Calculated properties

crystal; symmetry; case; method; remark; result; measured
AgMnSe₂; R3m, no. 160; point defect Mg_Mn, on 1 of 7 sublattice sites; PBEsol; not the ground state; "a 3.722 Å; unit cell dimension c 20.74 Å; ⟨d⟩ from the doped site to its 6 NNs 2.686 Å; relative change in volume per atom 1.410 %"; -
CsUCuSe3; Cmcm; -; PBEsol; -; "a 4.035 Å; b 15.81 Å; unit cell dimension c 10.50 Å"; a = 4.144 Å (153 K, on the paper's own axes)
Sc₆RuBi₂; P-62m, no. 189; -; r2SCAN; -; "a 7.770 Å; unit cell dimension c 3.990 Å"; -
Ba₅Au₂Ga; Fmmm, no. 69; point defect Cu_Au, on 1 of 8 sublattice sites; PBEsol; -; "a 12.29 Å; b 12.24 Å; unit cell dimension c 15.49 Å; d_avg (doped site to nearest atom) 2.667 Å; relative change in volume per atom -0.297 %"; -